Cl<sub>6</sub>NaRb<sub>2</sub>Y (Fm-3m) | r2SCAN meta-GGA | formation energy -2.42 eV per atom
AlPdTh (P-62m) | r2SCAN meta-GGA | formation energy -0.83 eV per atom
CaTh3As4 (Pm-3m) | r2SCAN meta-GGA | formation energy -1.62 eV per atom
SbScTe<sub>3</sub> (P2<sub>1</sub>/m) | r2SCAN+rVV10 | formation energy -0.77 eV per atom
Cu2S (P43212) | r2SCAN meta-GGA | formation energy -0.20 eV per atom; vs measured: Cu2S (phase not stated): formation enthalpy -79.5 kJ/mol
Cd<sub>2</sub>SSe<sub>2</sub>Zn (Cmc2<sub>1</sub>) | HSE06+D3 | formation energy -0.76 eV per atom
Si<sub>11</sub>Y<sub>8</sub> (Imm2) | r2SCAN meta-GGA | formation energy -0.79 eV per atom
In<sub>2</sub>LaPd (Cmcm) | r2SCAN meta-GGA | formation energy -0.77 eV per atom
Sc6In2N (Fm-3m) | r2SCAN+rVV10 | formation energy -0.85 eV per atom
Ba<sub>6</sub>Mn<sub>5</sub>O<sub>16</sub> (Cmce) | r2SCAN+rVV10 | formation energy -2.73 eV per atom
B<sub>3</sub>Ru<sub>2</sub> (P6<sub>3</sub>/mmc) | r2SCAN meta-GGA | formation energy -0.36 eV per atom
Ag<sub>2</sub>CdS<sub>2</sub>Se<sub>2</sub>Sn (C2) | HSEsol | formation energy -0.43 eV per atom
BS<sub>2</sub>Tl (R-3m) | r2SCAN meta-GGA | formation energy -0.56 eV per atom
AuIn15Ga16Sb32 (I-4m2) | r2SCAN+rVV10 | formation energy -0.17 eV per atom
MoN<sub>4</sub>Zn<sub>3</sub> (Pmn2<sub>1</sub>) | r2SCAN meta-GGA | formation energy -0.36 eV per atom
C6N16 (P63/m) | r2SCAN meta-GGA | formation energy 0.41 eV per atom
HfLi<sub>2</sub>O<sub>6</sub>Te (R3) | HSE06 hybrid DFT | formation energy -2.19 eV per atom
CO<sub>3</sub>Y<sub>4</sub> (Pm-3m) | r2SCAN meta-GGA | formation energy -2.54 eV per atom
AlBBaO<sub>4</sub> (Cm) | r2SCAN meta-GGA | formation energy -3.09 eV per atom
HfO<sub>6</sub>RhSr<sub>2</sub> (P2<sub>1</sub>/c) | r2SCAN meta-GGA | formation energy -2.75 eV per atom
Fe<sub>5</sub>Ni<sub>7</sub> (C2/m) | r2SCAN+rVV10 | formation energy -0.07 eV per atom
Zn₉Rh₂Pr (I4₁/amd, #141) | r2SCAN+rVV10 | formation energy -0.39 eV per atom
S<sub>4</sub>Sn<sub>2</sub>Zr (Pbam) | r2SCAN+rVV10 | formation energy -1.04 eV per atom
BaGa<sub>2</sub>O<sub>4</sub> (P2<sub>1</sub>) | r2SCAN meta-GGA | formation energy -2.45 eV per atom
orthorhombic perovskite NaO<sub>3</sub>U | r2SCAN+U | formation energy -3.12 eV per atom; vs measured: formation enthalpy -1496 kJ/mol (298.15 K, solution calorimetry)
ClHOTh (P-3m1) | HSE06+D3 | formation energy -2.47 eV per atom
Y2Ti3O9 (Pnma) | HSE06 hybrid DFT | formation energy -3.39 eV per atom
EuZnIn3 (I4mm) | r2SCAN+rVV10 | formation energy -0.42 eV per atom
SrPdTl2 (Cmcm) | r2SCAN meta-GGA | formation energy -0.49 eV per atom
Li<sub>24</sub>Nb<sub>7</sub>O<sub>28</sub>W (P1) | r2SCAN meta-GGA | formation energy -2.40 eV per atom
Y3AgN (Cmcm) | r2SCAN meta-GGA | formation energy -0.87 eV per atom
STa<sub>6</sub> (C2/c) | r2SCAN meta-GGA | formation energy -0.32 eV per atom